First-principles data

According to PET-MAD-S 1.6 (machine-learned potential), La2NSeF (C2/m) (remark: without LO-TO splitting) has an ω_max(Γ) of 499 cm-1.
According to HSE06+D3, C4H11NO2Se (Pmn2_1) has an electron band mass of 0.99 m₀.
At the DFT-PBEsol level, the silver tin lead telluride Ag2SnPbTe4 (Fmm2) (remark: without LO-TO splitting) shows an ω_max(Γ) of 171 cm-1.
At the DFT-PBEsol level, Ti2BAs (Cmcm) shows a V/N of 13.3 A^3/atom.
At the PET-OMat-S (machine-learned potential) level, pyrite-type PtN2 shows a V/N of 9.5 A^3/atom.
According to hybrid DFT (HSE06), the magnesium zinc oxide MgZn2O3 (P-3m1) (+1.6% biaxial strain in the (0001) plane) has a computed bandgap of 3.23 eV. As measured, MgZn2O3 (alloy, P63mc) has a band gap of 3.99 eV (film, optical transmission).
According to r2SCAN+D3(BJ), C6H7N3O3 (P2_1/c) (+0.8% biaxial strain in the (001) plane) has a maximum distance from N to its first-shell neighbors of 1.038 angstrom and a lattice strain Δd/d_0 of the (001) planes of -0.692 %.
According to r2SCAN+D3(BJ), CuC2N3 (Cmcm) has a cell length a of 3.391 angstrom, a unit-cell parameter b of 5.817 angstrom, a lattice parameter c of 15.62 angstrom, a density ρ of 2.794 g cm⁻³ and an average nearest-neighbour interatomic distance of 1.289 angstrom. Experimentally, it has a = 3.563, b = 6.111, c = 15.259 Å (293 K, powder X-ray diffraction, on the paper's own axes).
According to HSE03, Kr (Fm-3m) has an electron band mass of 0.53 m₀. Measurements on Kr (solid, Fm-3m) find an electron mass of 0.5 m_e (from Wannier series of methyl iodide impurity, impurity absorption spectra).
At the DFT (r2SCAN) level, Mn3NbZn8 intermetallic (P3m1) (on the lattice of Ti3NbZn8) shows an average nearest-neighbour interatomic distance of 2.595 angstrom and an average distance from the Mn site to its 16 nearest neighbors of 2.971 angstrom.
At the DFT (r2SCAN) level, Ge2SnSiO8 (Pmmm) (+1% uniaxial strain along [001]) shows a hole eff. mass (directional harmonic avg.) of 1.520 m₀, a strain energy E_s of 1.067 meV per atom and a uniaxial stress (tension positive) of 4.492 GPa.
According to DFT (r2SCAN), Cs2SiH6 (Fm-3m) (-1% uniaxial strain along [001]) has a strain energy E_s of 0.152 meV per atom and a uniaxial stress (tension positive) of -0.214 GPa.
According to DFT (r2SCAN), a sheet of CdCl2 has an ionisation energy of 8.38 eV.
At the DFT (r2SCAN) level, Hf2MnCo3 intermetallic (R-3m) (-1% biaxial strain in the (0001) plane) shows a magnetic moment of 0.90 μB/atom.
According to rVV10, Al3BN2Sb2 (Pm) has a V/N of 17.4 A^3/atom.
According to DFT-PBEsol, M-type TaGdO4 has an enthalpy of formation of -3.33 eV/atom.
At the DFT (r2SCAN) level, ordered W1.5Mo0.5CuAl5 (P4/mmm) (-1% biaxial strain in the (001) plane) shows a cell length a of 5.260 angstrom, a lattice parameter c of 8.235 angstrom, a density ρ of 7.611 g cm⁻³, an average nearest-neighbour interatomic distance of 2.630 angstrom, a minimum first-shell distance around Cu of 2.630 angstrom and a maximum distance from Cu to its first-shell neighbors of 2.708 angstrom.
According to MS-PBEl, Al8C2S7O (Cm) has an electron band mass of 0.35 m₀.
At the WC level, TiFe2In (P4/mmm) (spins up-down-up-down) shows a computed bandgap of 0.00 eV.
According to DFT (LDA), Ti3Mo5 intermetallic (P4/mmm) (+1.2% biaxial strain in the (110) plane) has an average DOS within approximately ±0.2 eV of the Fermi level of 1.075 states/eV per atom.
At the hybrid DFT (HSE06) level, the magnesium vanadium oxide Mg2V2O7 (C2/m) shows a computed bandgap of 4.05 eV.
At the HISS level, NiRuCu3 intermetallic (Imm2) shows a V/N of 11.9 A^3/atom.
According to hybrid DFT (HSE06), CdCu2SiS2Se2 (C2) has a cell length a of 11.99 angstrom, a unit-cell parameter b of 5.605 angstrom, a lattice parameter c of 5.614 angstrom, a density ρ of 4.838 g cm⁻³, an average nearest-neighbour interatomic distance of 2.278 angstrom and a cell angle beta (conventional cell) of 117.0 degrees.
At the DFT (r2SCAN) level, ordered K1.5Rb1.5H2F (C2) shows a V/N of 23.1 A^3/atom.
According to DFT (r2SCAN), CoSr2N2O8 (C2/m) has a magnetic moment of 0.23 μB/atom.
At the rMS-RPBEl level, Fe3AlGe2 (P6/mmm) (remark: doubtful: it includes the strain energy of another functional's geometry) shows an enthalpy of formation of -0.19 eV/atom.
According to PET-OMAD-S (machine-learned potential), Nb2Ti3Si4 (P21/c) has a lowest optical phonon frequency at Γ (imaginary shown as negative) of 140.5 cm-1.
According to PET-OMat-S (machine-learned potential), the barium bismuth hydride Ba2BiH (P4/nmm) has an enthalpy of formation of -0.80 eV/atom.
At the PET-OMat-S (machine-learned potential) level, MnFe2Al4 intermetallic (R-3m) (remark: not the ground state) shows a compression modulus of 124 GPa.
At the DFT (LDA) level, GaCo2Ir2Cr2Si (P-4m2) (remark: doubtful) shows a spin-orbit-induced magnetic anisotropy energy (positive for an easy axis) of 0.057 meV per atom and a magnetocrystalline anisotropy energy per unit volume (positive values favor an easy axis) of 0.764 MJ/m³.
According to DFT-PBEsol, the titanium vanadium germanide TiVGe (P-62m) has an enthalpy of formation of -0.53 eV/atom.
According to DFT-PBEsol, In2BAl2P5 (I-4m2) has a compression modulus of 86 GPa.